First-principles data

PBE gives InGaO3 (R-3) (-3% uniaxial strain along [11-20]) a mean atomic volume of 11.5 Å³ per atom. As measured, unstrained InGaO3 (P63/mmc) has a volume of 11.42 Å³/atom (diffraction).
LDA gives ordered Ba0.5Sr0.5HfO3 (Amm2) a distance from strontium to the furthest atom in its first coordination sphere of 2.908 Å.
PBE gives CaMg2Bi2 (P-3m1) a stiffness matrix element C33 of 59.62 GPa, a stiffness matrix element C44 of 23.24 GPa, a VRH Poisson's ratio of 0.238, a polycrystalline P-wave velocity of 3.447 km s⁻¹, a transverse wave speed c_T in a polycrystalline solid of 2.020 km s⁻¹ and a Debye temperature from elastic constants of 213.1 K.
rev-vdW-DF2 gives Sn2AsBr (Pmn2_1) (+2% biaxial strain in the (010) plane, other dimensions held) (remark: doubtful) an average electron effective mass of 0.23 mₑ.